{"formula": "SnC", "sg": "Imm2", "xc": "r2SCAN", "atomic volume [A^3/atom]": 16}
{"formula": "Cs2ZnF5", "sg": "P4/mmm", "case": "under biaxial strain of -1% in the (001) plane", "xc": "LDA", "atomic volume [A^3/atom]": 19}
{"formula": "RbYIn2F6", "sg": "R3", "case": "at 3 GPa", "xc": "PET-OMat-S (machine-learned potential)", "atomic volume [A^3/atom]": 19}
{"formula": "TaW5", "sg": "Cmmm", "xc": "PET-OMat-S (machine-learned potential)", "atomic volume [A^3/atom]": 16}
{"formula": "Ta2CrIr", "sg": "P4/mmm", "case": "under biaxial strain of -2.4% in the (001) plane", "xc": "r2SCAN-L", "atomic volume [A^3/atom]": 15}
{"formula": "Zr3SSe5", "sg": "P3m1", "case": "at 1 GPa", "xc": "r2SCAN+D3(BJ)", "atomic volume [A^3/atom]": 24}
{"formula": "Ti6AlInN2", "sg": "Fm-3m", "xc": "PET-OMAD-S (machine-learned potential)", "atomic volume [A^3/atom]": 14}
{"formula": "Ca2AlO4", "sg": "I4/mmm", "xc": "LDA", "atomic volume [A^3/atom]": 11}
{"formula": "Ba3Sc4O9", "sg": "R-3m", "xc": "HSE06", "atomic volume [A^3/atom]": 14}
{"formula": "W2RhCo", "sg": "I4/mmm", "xc": "PBEsol", "atomic volume [A^3/atom]": 14}
{"formula": "Ta2AlCo5", "sg": "C222", "case": "ε_[100] = +1.2%, uniaxial", "xc": "MACE-MPA-0 (machine-learned potential)", "atomic volume [A^3/atom]": 13}
{"formula": "NiAs-type IrSn", "sg": "P63/mmc", "xc": "r2SCAN", "atomic volume [A^3/atom]": 19, "observed": "volume 19.05 Å³/atom (diffraction)"}